First-principles data

CdY4Zn2Al (R-3m); DFT (r2SCAN); volumetric mass density 5.455 g/cm3; mean NN distance 3.111 angstrom; unit-cell parameter a 5.125 angstrom; unit cell dimension c 25.12 angstrom; average nearest-neighbor distance at the 14-coordinate Cd site 3.356 angstrom
Ba2MgCdAu4Zn4 (C2/m), in the unit cell of Ba2MgInAu4Zn4; vdW-DF3-opt1; DOS near EF (about ±0.4 eV) 0.452 states/eV per atom
YRuCu (Imma), under biaxial strain of -1% in the (001) plane; DFT (r2SCAN); lowest q = 0 optical phonon frequency ν_opt (minus sign if imaginary) 119.2 cm-1
KLiHgS2 (I-4m2); r²SCAN+rVV10; hole effective mass (harmonic mean over directions) 0.526 m0
CaIrPtSi2 (I-4m2); MACE-MPA-0 (machine-learned potential); elastic stiffness coefficient c44 44.67 GPa; Poisson's ratio from the Hill-averaged bulk and shear moduli 0.333; polycrystalline longitudinal sound velocity 4.234 km/s; transverse sound velocity vt of the polycrystalline aggregate 2.120 km/s; Debye temperature ΘD from the average sound velocity 274.9 K
Rb2Te5 (C2/m); DFT (r2SCAN); calculated direct band gap 0.815 eV
Zn2HgO3 (R-3m); DFT (PBEsol); electron effective mass 0.21 m0
Ti2CuAl3 (R-3m), under biaxial strain of +0.75% in the (11-20) plane; DFT (PBEsol); net spin moment 0.06 μB/atom
SiSe2 (I-42d); RPA@r²SCAN; formation energy per atom -0.51 eV atom⁻¹; vs observed: SiSe2 (phase not stated): formation enthalpy = -0.6136 eV/atom (single crystal, 298.15 K, fluorine combustion calorimetry)
Sr2Ca3Bi2O2 (P-4m2); DFT (LDA) (remark: doubtful: it includes the strain energy of another functional's geometry); mixing enthalpy with respect to P4/mmm Sr5Bi2O2 and P4/mmm Ca5Bi2O2 12.17 meV per atom
SiGeS4 (I41/a); HSE06+D3(BJ); calculated direct band gap 2.595 eV
FrInSe2 (R-3m); hybrid DFT (HSE06); formation energy per atom -0.87 eV atom⁻¹
BaScGa (P4/nmm); DFT (PBEsol); calculated energy gap 0.00 eV
BeZn3S4 (P-43m), +1.6% strain along [001], no Poisson relaxation; N12; mean clamped-ion dielectric constant 5.341; static refractive index n(0) averaged over directions 2.311; Δn (ne − no) 0.013
Hf4RhCd (P4/mmm); DFT (LDA); cell volume per atom 19.1 Å³ per atom
GeSn5C2 (P3m1); MACE-MPA-0 (machine-learned potential); formation energy per atom 0.56 eV atom⁻¹
SrCaTe2 (R-3m); DFT (r2SCAN); cell volume per atom 35.1 Å³ per atom
Zn2GeO4 (I-42m); MACE-MPA-0 (machine-learned potential); cell volume per atom 13.7 Å³ per atom; vs observed: Zn2GeO4 (R-3): volume = 13.41 Å³/atom (diffraction)
Cs2NaZnF6 (Fm-3m), under 4 GPa pressure; DFT (PBEsol); cell volume per atom 15.1 Å³ per atom
MgZnO2 (I41/amd), in the unit cell of MgNiO2; HSEsol; calculated energy gap 4.14 eV; vs observed: Mg0.5Zn0.5O (alloy): band gap = 4.5 eV (film)
YRuSi (P4/nmm); hybrid DFT (HSE06); cell volume per atom 19.1 Å³ per atom
bulk Janus 3R-MoSSe, under 2 GPa pressure; DD-RSH-CAM; calculated energy gap 1.15 eV; vs observed: MoSSe (P3m1): band gap = 1.96 eV (film, 1 layer, 13 K, scanning tunnelling spectroscopy)
Be2PN3 (Cmc21), under 10 GPa pressure; DFT (r2SCAN) (remark: without LO-TO splitting); highest phonon wavenumber at q = 0 (without LO–TO splitting) 1065 cm-1
Cu3Sc2AlO6 (C2/m); r²SCAN-L; electron effective mass 1.09 m0
Bi2SbS (R-3m); DFT (LDA); cell volume per atom 27.0 Å³ per atom
Sr3Ca3Co2CuAl3 (Cm); WC (remark: doubtful: it includes the strain energy of another functional's geometry); mixing enthalpy with respect to R3m SrCaCuAl and R3m SrCaCoAl -0.717 meV per atom
Mg2CdZnSeS3 (Cm); DFT (r2SCAN) (remark: doubtful); hole effective mass (harmonic mean over directions) 0.627 m0
ScNb2Mo (Immm); DFT (PBEsol); cell volume per atom 17.8 Å³ per atom
Ga3AlN4 (Amm2), +3% strain along [001], no Poisson relaxation; DFT (PBEsol); strain energy 8.273 meV per atom; uniaxial stress (tension positive) 8.029 GPa
SnGeSi8 (Cm); DFT (PBEsol) (remark: doubtful: the gap is so narrow that the bands may be inverted); electron effective mass 0.25 m0
anti-CdI2-type Ti2O, -2% axial strain in the [1-100] direction; DFT (r2SCAN); lowest q = 0 optical phonon frequency ν_opt (minus sign if imaginary) 172.2 cm-1
NbRuIrCo (Pmmm), under 6 GPa pressure; hybrid DFT (HSE06) (remark: without LO-TO splitting); highest phonon wavenumber at q = 0 (without LO–TO splitting) 239 cm-1